Computed values

c-In2O3 by hybrid DFT (HSE06) -> calculated E_g 2.60 eV [lab value: optical gap = 3.75 eV (undoped)]
K2Y4Cu4Se9 in C2/m by r²SCAN+rVV10 -> volume 23.5 Å³ per atom
YPd4Si2 in P42/mnm by DFT (r2SCAN) -> mass density 8.33 g/cm^3, decomposition energy ΔE_d (compound minus competing phases) 32 meV atom⁻¹, cohesive energy (E_coh) 5.13 eV per atom, N(E_F) 0.45 per eV per atom
MoSb2Se in P21/c by DFT (r2SCAN) -> E_f -0.31 eV per atom
Y6FeSb2(0001) slab in P-62m by DFT (r2SCAN) -> γ_surf 1.12 J m-2
MgWO4 in Cmmm by an optimally tuned hybrid (PBE-based, with a spin-orbit correction) -> calculated E_g,dir − E_g,fund (OT hybrid functional) 0.00 eV
Sc2InSe4 in Cmcm by DFT (r2SCAN) -> total magnetic moment per atom 0.00 Bohr magnetons per atom
hexagonal InGaO3 in P63/mmc, (10-11) surface by r²SCAN+rVV10 -> γ_surf 1.63 J m-2
Sr8Cr7WO32(100) slab in P1, nonmagnetic calculation by DFT (r2SCAN) -> γ_surf 0.38 J m-2
SrPd3Cu2 in P6/mmm, (21-32) surface by r²SCAN+rVV10 -> γ_surf 1.63 J m-2
pyrochlore Y2Ti2O7 in Fd-3m by r²SCAN+U -> mass density 4.97 g/cm^3 [lab value: density = 5.03 g/cm³]
Rh5Ga2Ge in Pbam by DFT (r2SCAN) -> total magnetic moment per atom 0.00 Bohr magnetons per atom
CaSc2O4 in Pnma, compare: mixture by DFT-PBEsol -> GGA-PBEsol atomic volume 11.54 Å³ per atom, formation energy calculated with the PBEsol functional -3.487 eV per atom [lab value: volume = 12.20 Å³/atom (diffraction)]
HfNb2Mo in Fm-3m by DFT (r2SCAN) -> shear modulus G 36 GPa, Young's modulus (Y) 102 GPa
Mo2O3 in R-3c by DFT (r2SCAN) -> total magnetic moment per atom 0.00 Bohr magnetons per atom
Ba2PrGaS5(010) slab in Ima2 by DFT (r2SCAN) -> γ_surf 0.60 J m-2
3R-NbS2 in R3m by r²SCAN+rVV10 -> total magnetic moment per atom 0.00 Bohr magnetons per atom
NaSr2O in Cmme by DFT (r2SCAN) -> volume 38.1 Å³ per atom
Fe5Si2B(112) slab in I4/mcm by DFT (r2SCAN) -> γ_surf 1.99 J m-2
Rb2NaBiSe4(101) slab in I-42m, slab: large by the study of adsorption in HSE06+D4 (starting from r²SCAN+rVV10's structures) -> E_ads(H) from HSE06+D4 0.15 eV
TiAs2O7 in C2/c by DD-r²SCANH with spin-orbit coupling -> calculated E_g 5.66 eV
YRuSi in Pnma by DFT (r2SCAN) -> lowest antisite pair formation energy 2.61 eV
tetragonal LaVO4 in I41/amd by r²SCAN+rVV10 -> total magnetic moment per atom 0.00 Bohr magnetons per atom
Co3AlSi5(11-2) slab in C2/c by BEEF-vdW, on RPBE's structures -> E_ads(H) from BEEF-vdW -0.47 eV, E_ads(S) from BEEF-vdW -1.45 eV, BEEF-vdW adsorption energy difference (H minus S) 0.99 eV